DFT results

LAK run on PtPd (I41/amd, no. 141) finished: theoretical band gap = 0.00 eV
HSE06 hybrid DFT run on Li3YSc2S3Te3 (P31m), -0.8% biaxial strain in the (10-10) plane finished: theoretical band gap = 2.00 eV
SevenNet-l3i5 (machine-learned potential) run on Ta4NiCo (I422), +0.5% uniaxial strain along [001] finished: wavenumber of the lowest-lying optical phonon at the Brillouin zone centre (negative if imaginary) = 75.82 cm-1
PBEsol+DMFT run on Zr3RuZn2 (P4/mmm) finished: long-time d-shell moment in the paramagnet (maximum over sites) = 0.102 Bohr magnetons, maximum equal-time d-shell moment = 1.483 Bohr magnetons, mass enhancement factor = 1.058
DFT (PBEsol) run on Ca2In4SiGe3 (Cm) finished: bulk modulus = 51 GPa
HSE06 hybrid DFT run on Cu2CoIrS4 (Pm, no. 6) (remark: doubtful) finished: maximum zone-centre vibrational frequency of the computational cell = 447.5 cm-1, excess enthalpy over a mechanical mixture of P21/m CuIrS2 and P21/m CuCoS2 = 10.15 meV atom⁻¹
DFT (PBEsol) run on ordered Sc0.8Ga0.2N (R-3m, no. 166) (remark: doubtful) finished: one-third of the trace of the high-frequency dielectric tensor = 10.90, lattice thermal conductivity at 300 K, averaged over x, y and z = 10.96 W/(m·K), phonon thermal conductivity perpendicular to the c-axis at 300 K = 13.40 W/(m·K), lattice thermal conductivity in the c direction at 300 K = 6.073 W/(m·K), directionally averaged lattice thermal conductivity at 300 K without isotope scattering = 10.99 W/(m·K), mean long-wavelength refractive index = 3.302
evGW0@r²SCAN run on ferroelectric LiTaO3 (R3c, no. 161), +0.8% biaxial strain in the (10-10) plane finished: theoretical minimum direct energy gap = 5.874 eV; vs experiment: unstrained LiTaO3 (R3c): smallest direct gap = 4.9 eV (298 K)
r²SCAN+SOC run on CaIr2C2 (Fddd, no. 70) finished: theoretical band gap = 0.00 eV
DFT (PBEsol) run on famatinite Cu3SbS4 (I-42m, no. 121) (remark: doubtful) finished: lattice thermal conductivity in the c direction at 300 K = 6.467 W/(m·K); vs experiment: thermal conductivity = 3.4 W/(m K) (polycrystal, 98% dense, 300 K, laser flash)
DFT-LDA run on NbMo2 (Cmmm, no. 65), on the lattice of WMo2 finished: mean density of states in a window of roughly ±0.2 eV centred on E_F = 0.524 states/eV per atom
r2SCAN meta-GGA run on ZrNbMoPd (F-43m, no. 216) finished: mean density of states in a window of roughly ±0.2 eV centred on E_F = 0.790 states/eV per atom, mean Fermi velocity ⟨v_F⟩ = 3.762 10⁵ m/s, orientationally averaged unscreened plasma frequency = 4.420 eV, mean ρ_0 × λ over crystal directions = 10.37 10⁻¹⁶ Ω m²